Computed values

At the DFT-LDA level, Nb2O5 (Pmmn) (+0.75% biaxial strain in the (010) plane) shows a calculated VBM–CBM gap of 2.0 eV. In experiments on Nb2O5 (phase not stated), the band gap is 3.4 eV (n-type). At the DFT-LDA level, Sn2Mo2S7Se (P3m1, no. 156) (cell parameters taken from Sn2Ge2S7Se) shows a calculated VBM–CBM gap of 0.0 eV. According to PBEsol+D3(BJ), a two-dimensional crystal of InGaSSe (εyy = +4.8%, other strain components zero, y in-plane and ⊥ shortest lattice vector) has a calculated VBM–CBM gap of 1.0 eV. According to PBE0, TiO2 (P42/mnm) (on the lattice of GeO2) has a calculated VBM–CBM gap of 4.4 eV. Experimentally, unstrained TiO2 (rutile, P42/mnm) has a band gap of 3.0 eV (bulk). According to DFT (PBEsol), Na2CuScF6 (Fm-3m, no. 225) has a calculated VBM–CBM gap of 0.0 eV. At the DFT (PBE) level, elpasolite (dipotassium sodium aluminum hexafluoride) (-2% (111) biaxial strain) shows a calculated VBM–CBM gap of 7.0 eV. According to PBEsol+D3(BJ), Ba2ZrTiO6 (P4/mmm, no. 123) (8 GPa) has a calculated VBM–CBM gap of 2.4 eV. Experiment gives Ba2ZrTiO6 (alloy, Pm-3m) at ambient pressure a band gap of 3.3 eV (diffuse reflectance). According to HSE03, CdI2-type hafnium(IV) selenide (-1.5% (0001) biaxial strain) has a calculated VBM–CBM gap of 0.5 eV. When HfSe2 (P-3m1) is measured, the band gap is 1.13 eV (n-type). At the DFT-LDA level, GeSi7 (P-43m, no. 215) shows a calculated VBM–CBM gap of 0.3 eV. At the PBE+D3(BJ) level, CdSnZn2O4 (Imm2) shows a calculated VBM–CBM gap of 0.5 eV. According to LDA (VWN), Ti3V2Ge3 (P6_3/mcm, no. 193) ([0001] axis strained uniaxially by +1.6%) has a calculated VBM–CBM gap of 0.0 eV. According to DFT (PBE), RbOs2S6 (Fd-3m, no. 227) has a calculated VBM–CBM gap of 0.0 eV. At the DFT (PBEsol) level, HgCdTe2 (P-4m2, no. 115) shows a calculated VBM–CBM gap of 0.0 eV. At the DFT (PBEsol) level, MgNiH2 (P4/mmm) shows a calculated VBM–CBM gap of 0.0 eV. At the HSE06@PBE level, lonsdaleite (carbon) (+1% (0001) biaxial strain) shows a calculated VBM–CBM gap of 4.4 eV. As measured, unstrained C (diamond, Fd-3m) has a band gap of 5.47 eV (300 K). At the DFT (PBE) level, LaTaO4 (lanthanum orthotantalate) (P-4m2, no. 115) shows a calculated VBM–CBM gap of 2.1 eV. According to WC, HfCoNi2Si4 (Pm, no. 6) (+2% uniaxial deformation along [100], cell otherwise fixed) has a calculated VBM–CBM gap of 0.0 eV. At the HSEsol level, a two-dimensional crystal of WTe2 (tungsten telluride) shows a calculated VBM–CBM gap of 0.0 eV. At the rev-vdW-DF2 level, Mo3VS7Se (P3m1, no. 156) (-0.5% (0001) biaxial strain) shows a calculated VBM–CBM gap of 0.0 eV. According to HSE06@PBE, LaLuAl2O6 (R32, no. 155) (-1.2% (0001) biaxial strain) has a calculated VBM–CBM gap of 7.0 eV. According to HSE06 hybrid DFT, a two-dimensional crystal of Cu2WS4 (copper tungsten sulfide) (εyy = +4%, other strain components zero, y in-plane and ⊥ shortest lattice vector) has a calculated VBM–CBM gap of 2.5 eV. At the optB88-vdW level, ScAlPAs (Pmn2_1, no. 31) (cell parameters taken from InAlPAs) shows a calculated VBM–CBM gap of 1.4 eV. At the PW91 level, Cs2TlBiI6 (Fm-3m, no. 225) shows a calculated VBM–CBM gap of 1.4 eV. At the DFT (PBE) level, Li8SiGeO8 (Amm2) (+1% uniaxial strain along [010]) shows a calculated VBM–CBM gap of 4.4 eV. According to DFT (PBEsol), HfZrO4 (hafnium zirconate) (P-4m2, no. 115) ([001] axis strained uniaxially by -1.5%) has a calculated VBM–CBM gap of 4.1 eV. According to HSE06 hybrid DFT, TlAsF6 (thallium(I) hexafluoroarsenate) (R-3, no. 148) has a calculated VBM–CBM gap of 5.9 eV. At the revPBE level, BaAlSiH (P3m1, no. 156) shows a calculated VBM–CBM gap of 0.7 eV. At the PBE+D3(BJ) level, beta-trimagnesium diarsenide (P-3m1, no. 164) (+2% (10-10) biaxial strain) shows a calculated VBM–CBM gap of 0.8 eV. Experimentally, unstrained Mg3As2 (cubic, Ia-3) has a band gap of 2.6 eV. At the MS2 level, Pb2SSe (R-3m, no. 166) shows a calculated VBM–CBM gap of 0.5 eV. In the lab, PbS0.5Se0.5 (alloy, Fm-3m) shows a band gap of 0.33 eV (300 K). At the PBE0@PBE level, GeSi2O6 (C222, no. 21) ([010] axis strained uniaxially by +2%) shows a calculated VBM–CBM gap of 7.3 eV. According to DFT (PBE), cubic cesium lead tribromide has a calculated VBM–CBM gap of 1.5 eV. At the r2SCAN meta-GGA level, B2 IrAl (Pm-3m) (at 4 GPa) shows a calculated VBM–CBM gap of 0.0 eV.